Simulation summary

Al4SbAs3 in P-43m by LDA+SOC -> volume per atom 23.8 Å^3/atom
alpha-MoB, under biaxial strain of +1% in the (100) plane by PET-OMAD-S (machine-learned potential) -> volume per atom 10.3 Å^3/atom [experimental value: unstrained MoB (I41/amd): volume 10.23 Å³/atom (diffraction)]
ordered Cd0.8Zn0.2O in No. 166 by PET-OMAD-S (machine-learned potential) -> volume per atom 12.3 Å^3/atom
MgScLuO4 in I4mm by GGA-PBEsol -> volume per atom 11.0 Å^3/atom
In3PAsSb in No. 44 by WC -> volume per atom 29.8 Å^3/atom
Ga3PAs2 in No. 156, under biaxial strain of +0.75% in the (0001) plane by SevenNet-0 (machine-learned potential) -> volume per atom 22.9 Å^3/atom
TiHfSr2O6 in No. 225 by PET-OMAD-S (machine-learned potential) (remark: doubtful: the cells may differ in a second way, such as a distortion that only some of them made, so their differences needn't come from the stated change) -> volume per atom 12.7 Å^3/atom
TiZrHf2N4 in No. 10, under biaxial strain of +1% in the (001) plane by PET-OMat-S (machine-learned potential) -> volume per atom 11.5 Å^3/atom
ordered Sn0.2Si0.3Ge0.5 in No. 119, under biaxial strain of +1.2% in the (001) plane by GGA-PBEsol -> volume per atom 24.2 Å^3/atom
Au4C3 in No. 166 by PET-OMat-S (machine-learned potential) (remark: doubtful: it relaxed to a cell whose proportions differ from the given one's by over 8%) -> volume per atom 15.6 Å^3/atom
Ag2AuIrLu4 in No. 166 by revPBE -> volume per atom 21.7 Å^3/atom
WTaS4 in No. 187 by PBE+D3(BJ) -> volume per atom 18.1 Å^3/atom
Al3IrRu4Ti2 in No. 99 by SevenNet-0 (machine-learned potential) -> volume per atom 14.1 Å^3/atom
Ni3Pd4 in No. 166, under biaxial strain of +1% in the (0001) plane by GGA-PBEsol -> volume per atom 13.2 Å^3/atom
BeZn3S4 in P3m1, -2% biaxial strain in the (11-20) plane by PET-OMat-S (machine-learned potential) -> volume per atom 18.3 Å^3/atom
CdAg7 in No. 65 by LDA -> volume per atom 16.5 Å^3/atom
Ge2Bi2SeTe4 in No. 8, under biaxial strain of +1% in the (001) plane by PET-MAD-S 1.6 (machine-learned potential) -> volume per atom 33.1 Å^3/atom
BiAlO3 in R3m, +1.5% biaxial strain in the (0001) plane by r²SCAN -> volume per atom 11.5 Å^3/atom
Sn2ScKO6 in No. 123 by GGA-PBE -> volume per atom 13.2 Å^3/atom
Tl4CoRhPr in No. 62 by GGA-PBE -> volume per atom 22.7 Å^3/atom
Ga3NSb2 in No. 119 by GGA-PBEsol -> volume per atom 21.7 Å^3/atom
Pb2Pd in No. 140, under biaxial strain of -0.5% in the (001) plane by GGA-PBEsol -> volume per atom 22.7 Å^3/atom [experimental value: unstrained Pb2Pd (I4/mcm): volume 22.95 Å³/atom (diffraction)]
Ag2PdP2O7 in C2/c, -2% biaxial strain in the (010) plane by LDA (remark: doubtful: it relaxed to a cell whose proportions differ from the given one's by over 8%) -> volume per atom 12.5 Å^3/atom [experimental value: unstrained Ag2PdP2O7 (C2/c): volume 13.71 Å³/atom (293 K, diffraction)]
Al2B3N4Sb in No. 8 by PET-OMAD-S (machine-learned potential) -> volume per atom 10.3 Å^3/atom